Simulation summary

Calculations on Nb$_{5}$Te$_{4}$ (space group I4/m, No. 87) (+2% [001] uniaxial strain) with PBEsol yield an atomic volume of 21.3 Å3/atom. Measurements on unstrained Nb5Te4 (I4/m) find a volume of 21.63 Å³/atom (diffraction).